First-principles data

- corundum-type Ti2O3 (R-3c), +0.5% uniaxial strain along [0001]: rVV10 V/N 10.7 Å³ per atom; vs measured: unstrained Ti2O3 (R-3c): volume = 10.53 Å³/atom (diffraction)
- Zn3SeTe2 (C222): r²SCAN V/N 24.1 Å³ per atom
- NbAs (P-6m2): PET-MAD-S 1.6 (machine-learned potential) V/N 17.5 Å³ per atom; vs measured: NbAs (I41md): volume = 17.39 Å³/atom (diffraction)
- Ir2B3C (Pmn2_1): GGA-PBE V/N 10.2 Å³ per atom
- MoReS4 (P-6m2): PBE+D3(BJ) V/N 17.0 Å³ per atom
- TiO2 (P3221): GGA-PBEsol V/N 19.7 Å³ per atom; vs measured: TiO2 (P42/mnm): volume = 10.41 Å³/atom (diffraction)
- WMo3S8 (Cmcm): PBE+D3(BJ) V/N 17.3 Å³ per atom
- TlGaSeTe (P-6m2): r²SCAN+D3(BJ) V/N 30.8 Å³ per atom
- ZrTaTi6Si8 (Pmm2), under 8 GPa pressure: GGA-PBEsol V/N 14.0 Å³ per atom
- GaAlSeS (P3m1), -1.2% biaxial strain parallel to (0001): r²SCAN+D3(BJ) V/N 22.8 Å³ per atom
- CoFe (Fd-3m): GGA-PBEsol V/N 10.6 Å³ per atom; vs measured: CoFe (Pm-3m): volume = 11.66 Å³/atom (diffraction)
- BaCaSn2O6 (P4/mmm): GGA-PBEsol V/N 13.6 Å³ per atom
- layered hexagonal AlN: MACE-MPA-0 (machine-learned potential) V/N 9.9 Å³ per atom; vs measured: AlN (P63mc): volume = 10.43 Å³/atom (diffraction)
- GeSiO4 (Cmmm), under 8 GPa pressure: SevenNet-l3i5 (machine-learned potential) V/N 8.5 Å³ per atom
- CaLuMn2O6 (Pmc2_1): PBE+U V/N 11.0 Å³ per atom
- Pt2Bi (P4/nmm), +1% biaxial strain in the (100) plane: GGA-PBE V/N 20.1 Å³ per atom
- GaAlAsSb (R3m): SevenNet-l3i5 (machine-learned potential) V/N 27.2 Å³ per atom
- In3GaSe2S2 (P3m1): PBE+D3(BJ) V/N 26.5 Å³ per atom
- Nb6PtAl (Pm-3): PET-OMat-S (machine-learned potential) V/N 17.7 Å³ per atom
- Ru5Ni3 (Pmm2): GGA-PBEsol V/N 12.4 Å³ per atom
- LiAg3Cl2Br2 (P4mm), -2% [100] uniaxial strain: PET-OMAD-S (machine-learned potential) V/N 21.1 Å³ per atom
- R8 Ge (R-3), +2.4% biaxial strain parallel to (0001): Tersoff (force field) (remark: doubtful: it relaxed to a cell whose proportions differ from the given one's by over 8%) V/N 21.5 Å³ per atom; vs measured: unstrained Ge (Fd-3m): volume = 22.64 Å³/atom (298 K, diffraction)
- HgZnS2 (P3m1), +0.8% biaxial strain parallel to (0001): LDA V/N 21.8 Å³ per atom
- Sn2GeSiO8 (Cmmm): rigid-ion Morse (force field) V/N 10.4 Å³ per atom